Within SCAN, Li2AgPb (F-43m) is found to have an average volume per atom of 18.3 Å³/atom. When it is measured, the volume is 18.61 Å³/atom (diffraction).
Within PBE, LaScAl2O6 (P-3m1) (-0.5% biaxial strain in the (10-10) plane) is found to have an average volume per atom of 12.1 Å³/atom.
Ni3PdSi2 (P-3m1) (at 3 GPa) was studied in PBE, where its average volume per atom equals 11.8 Å³/atom.
Within MACE-MPA-0 (machine-learned potential), Cu2CoPtAl4 (Cmmm) (-1% biaxial strain in the (100) plane) (remark: doubtful: it relaxed to a cell whose proportions differ from the given one's by over 8%) is found to have an average volume per atom of 13.0 Å³/atom.
GeTi (P6_3/mmc) was studied in PBEsol, where its average volume per atom equals 20.9 Å³/atom.
Within PBEsol, Sr4RhNbO8 (C2/m) is found to have an average volume per atom of 13.9 Å³/atom.
Within MACE-MPA-0 (machine-learned potential), C5MoTi2Zr2 (R3m) (+3% biaxial strain in the (0001) plane) is found to have an average volume per atom of 11.9 Å³/atom.
Within PBEsol, Cu2LiNaTe2 (P-3m1) is found to have an average volume per atom of 20.4 Å³/atom.
Al3Pt2 (P-3m1) (at 8 GPa) was studied in EAM (force field), where its average volume per atom equals 15.5 Å³/atom.
Ba2RuTaO6 (P4/mmm) was studied in PBE, where its average volume per atom equals 13.6 Å³/atom.
AsINb (Cm) was studied in PET-OMat-S (machine-learned potential), where its average volume per atom equals 27.4 Å³/atom.
WS3 (Pm-3m) was studied in GFN1-xTB (tight binding), where its average volume per atom equals 25.4 Å³/atom.
Within PBEsol, LaO3Y (P3m1) is found to have an average volume per atom of 14.6 Å³/atom.
beta-quartz GeO2 (P6222) was studied in PBE, where its average volume per atom equals 16.8 Å³/atom. In experiments on GeO2 (P42/mnm), the volume is 9.23 Å³/atom (diffraction).
Within PBEsol, MoSi8W3 (P2/m) (-1.2% biaxial strain in the (010) plane) is found to have an average volume per atom of 13.1 Å³/atom.
Within PBE, PtNi3Ge2Si2 (Pm) (at 3 GPa) is found to have an average volume per atom of 13.5 Å³/atom.
Within PET-OMat-S (machine-learned potential), Co2Ge2La (I4/mmm) (at 8 GPa) is found to have an average volume per atom of 16.2 Å³/atom.
Within r²SCAN, GaSnSr (P6_3/mmc) is found to have an average volume per atom of 28.4 Å³/atom. As measured, it has a volume of 27.91 Å³/atom (diffraction).
wurtzite HgTe (P6_3mc) was studied in PBEsol, where its average volume per atom equals 34.8 Å³/atom. In experiments on HgTe (F-43m), the volume is 33.85 Å³/atom (diffraction).
Bi2GeSe2Te2 (Imm2) was studied in PBE, where its average volume per atom equals 32.6 Å³/atom.
N3NbTa2 (P-6) was studied in PBEsol, where its average volume per atom equals 11.2 Å³/atom.
Co2NiRuSi8 (R3m) (at 5 GPa) was studied in PET-OMAD-S (machine-learned potential), where its average volume per atom equals 12.8 Å³/atom.
O5TiW (Amm2) (+4.5% uniaxial strain along [001]) was studied in PET-OMat-S (machine-learned potential), where its average volume per atom equals 13.8 Å³/atom.
Within PBE+D3(BJ), Hf2S2SeTe (Pm) (-0.5% uniaxial strain along [010]) is found to have an average volume per atom of 24.0 Å³/atom.